orthorhombic Mn2Fe3Pt3 in Pmm2 | PET-OMat-S (machine-learned potential) | compression modulus 260 GPa
trigonal TiZrCrN3 in P3m1 | MACE-MPA-0 (machine-learned potential) | compression modulus 242 GPa
trigonal InGaAlAs3 in P3m1 | PBEsol | compression modulus 65 GPa
tetragonal GaBP2 in P-4m2 | PET-OMat-S (machine-learned potential) | compression modulus 110 GPa
tetragonal AuCu2AsSe4 in P-42m | PET-MAD-S 1.6 (machine-learned potential) | compression modulus 65 GPa
B2 nickel monoaluminide | PBEsol | compression modulus 173 GPa [experiment: bulk modulus 158 GPa]
monoclinic Y2HfGeO7 in Cm | SevenNet-0 (machine-learned potential) | compression modulus 107 GPa
monoclinic Zn2GaSc3O8 in Cm | SevenNet-l3i5 (machine-learned potential) | compression modulus 153 GPa